Calculated properties

La2FeScO6 in P4/mmm (at 10 GPa) was studied in DFT (r2SCAN), where its net magnetization equals 0.27 μB per atom. YScFe4 in F-43m (-1.5% biaxial strain in the (001) plane) was studied in DFT (PBEsol), where its net magnetization equals 0.88 μB per atom. Pt2Co3Mn3 in P-4m2 (ε_[001] = -0.5%, uniaxial) was studied in DFT (PBE), where its net magnetization equals 1.81 μB per atom. A sheet of nickel dibromide (uniaxially strained in-plane by -2%, normal to a shortest lattice vector) was studied in DFT (PBEsol), where its net magnetization equals 0.67 μB per atom. Co8NbAl2Ti in R3m was studied in DFT (PBEsol), where its net magnetization equals 0.47 μB per atom. Within PBE+D3(BJ), Re2S3Se in P3m1 (at the lattice parameters of W2S3Se) is found to have a net magnetization of 0.05 μB per atom. manganese thiochromite in C2/m (under uniaxial strain of +2.4% in the [010] direction, other dimensions fixed) was studied in DFT (PBEsol), where its net magnetization equals 0.15 μB per atom. In the lab, unstrained MnCr2S4 (spinel, Fd-3m) shows a saturation moment per atom of 0.181 μB (4.2 K, at 10 kOe). Within DFT (PBE), SbFeCTe in Pmn21 (at the lattice parameters of RuFeCTe) is found to have a net magnetization of 0.00 μB per atom. ilmenite-type MnNiO3 in R-3 (+1.6% biaxial strain in the (0001) plane, other dimensions held) was studied in DFT (PBEsol), where its net magnetization equals 0.20 μB per atom. In experiments on unstrained MnNiO3 (R-3), the saturation moment per atom is 0.088 μB (298 K, room temperature, not ground state). CaCo11O16 in P-4m2 was studied in PBE+U, where its net magnetization equals 0.11 μB per atom. Within DFT (PBEsol), Mn3Cd2MgTe6 in P4/mmm (P = 2 GPa) is found to have a net magnetization of 1.14 μB per atom. Within DFT (PBE), ZrVS2Se2 in P3m1 (at the lattice parameters of HfZrS2Se2) is found to have a net magnetization of 0.18 μB per atom. AuNiMn2As2 in R3m was studied in revPBE, where its net magnetization equals 1.50 μB per atom. Within DFT (PBEsol), Fe2SeTe in Pmmn (ε_[001] = -0.8%, uniaxial) is found to have a net magnetization of 0.78 μB per atom. FePt2Ni9 in P4/mmm (+3% biaxial strain in the (110) plane, other dimensions held) was studied in DFT (PBE), where its net magnetization equals 0.79 μB per atom. NiAs-type CrTe in P63/mmc (+1% uniaxial strain along [11-20]) was studied in optB88-vdW, where its net magnetization equals 1.97 μB per atom. Experimentally, unstrained CrTe (NiAs-type hexagonal, P63/mmc) has a saturation moment per atom of 1.15 μB (2 K, vibrating sample magnetometry). Al2RuLa3O9 in Cmmm was studied in DFT (LDA), where its net magnetization equals 0.00 μB per atom. Mn5NiSnGe in Amm2 (-0.5% uniaxial strain along [001]) was studied in DFT (r2SCAN), where its net magnetization equals 1.91 μB per atom. Within DFT (r2SCAN), CrK2CsO3 in Cmcm is found to have a net magnetization of 0.00 μB per atom. CrCsSe2O6 in P63mc was studied in PBE+U, where its net magnetization equals 0.30 μB per atom. Co3Fe3Si2 in R3m (+1% isotropic strain within the (0001) plane) was studied in DFT (PBEsol), where its net magnetization equals 1.31 μB per atom. Experimentally, unstrained Fe1.5Co1.5Si (alloy, Fm-3m) has a saturation moment per atom of 1.405 μB (1.8 K, SQUID magnetometry). VFeCoGe in F-43m (-0.75% uniaxial strain along [111]) was studied in DFT (PBE), where its net magnetization equals 0.49 μB per atom. In the lab, unstrained VFeCoGe (alloy, Im-3m) shows a saturation moment per atom of 0.4481 μB (100 K, magnetization isotherm to 3 T). SnGaMn6 in P-6m2 (FM) was studied in vdW-DF, where its net magnetization equals 1.11 μB per atom. AlFeBi2O6 in P4/mmm was studied in PBE+U (remark: doubtful), where its net magnetization equals 0.49 μB per atom. Within DFT (LDA), Mn3VO8 in R-3m is found to have a net magnetization of 0.79 μB per atom. Within rev-vdW-DF2, Fe3Pt2Ni3 in P4mm is found to have a net magnetization of 1.38 μB per atom. Within LDA (VWN), Ni2PtMn in Cmmm (remark: not the ground state) is found to have a net magnetization of 1.19 μB per atom. Within DFT (PBE), L21 InCo2Fe (P = 9 GPa) is found to have a net magnetization of 1.27 μB per atom. Ni5CuO8 in R-3m was studied in DFT (r2SCAN), where its net magnetization equals 0.07 μB per atom. Within optB86b-vdW, NiMn2 in P4/nmm is found to have a net magnetization of 0.32 μB per atom. Within DFT (r2SCAN), CsCoTiF7 in Cmcm is found to have a net magnetization of 0.30 μB per atom. RuHfCa2O6 in C2/m (at the lattice parameters of Sr2HfRuO6) was studied in LAK, where its net magnetization equals 0.20 μB per atom.